Computed values

compound  space group  system  theory  remark  result  lab value
PdTaHfSb3  I212121  -  PET-MAD-S 1.6 (machine-learned potential)  -  bulk modulus 118 GPa  -
Pd2MgCaGe2  P-3m1  -  DFT-HSE06  -  calculated band gap 0.00 eV  -
half-Heusler RuTaSb  -  -  PBEsol on HSE06 bands + spin-orbit coupling  -  electron mobility at 300 K (mean over directions) 372.5 cm²/(V s); hole mobility at 300 K (mean over directions) 117.1 cm²/(V s)  -
ordered Mo0.5W0.5GeSi  C2/m  -  r2SCAN+D3(BJ)+SOC  -  density of states within about 0.2 eV of the Fermi level 0.104 states/eV per atom  -
Mg5ZnSe6  Cm  -  r2SCAN+D3(BJ)  -  formation energy -1.35 eV per atom  -
PtV3Hf2  R-3m  +1.5% uniaxial strain along [0001]  DFT-HSE06  -  volume 16.3 Å³ per atom  -
KRbSe  F-43m  -  DFT-r2SCAN  doubtful  hole mass (harmonic mean over directions) 2.857 m_e  -
vacancy-ordered double perovskite PbCs2Cl6  Fm-3m  -  CAM-B3LYP  -  calculated smallest direct gap 5.652 eV  -
Ag2PtNiO4  P2/m  -1.5% uniaxial strain along [010]  DFT-r2SCAN  -  energy relative to the unstrained cell 2.008 meV/atom; uniaxial stress, positive in tension -3.389 GPa  -
Mo2NbHf  Pm  -  revTPSS  -  density of states within about 0.2 eV of the Fermi level 0.966 states/eV per atom; mean Fermi velocity 4.483 10⁵ m/s  -
B5N2P2As  R3m  -  DFT-HSE06  -  formation energy -0.18 eV per atom  -
hexagonal FeGe  P6/mmm  -  r2SCAN+rVV10  -  volume 14.6 Å³ per atom  FeGe (P213): volume = 12.89 Å³/atom (diffraction)
Ga3PSb2  I-4m2  -  DFT-PBEsol  without LO-TO splitting  highest zone-center phonon frequency 315 cm⁻¹  -
HfSn2S3Se3  R3  -  MACE-MPA-0+D3(BJ) (machine-learned potential)  -  shear modulus (Hill average) 17.72 GPa; Young's modulus (Hill average) 44.59 GPa; elastic constant C11 96.10 GPa; elastic constant C12 31.45 GPa; elastic constant C13 11.78 GPa; elastic constant C33 28.92 GPa  -
Al4Pd2Ir  Cmmm  -  WC  -  density of states within about 0.2 eV of the Fermi level 0.294 states/eV per atom  -
La3Cs3Te5S  Cm  -  MACE-MPA-0 (machine-learned potential)  -  volume 42.9 Å³ per atom  -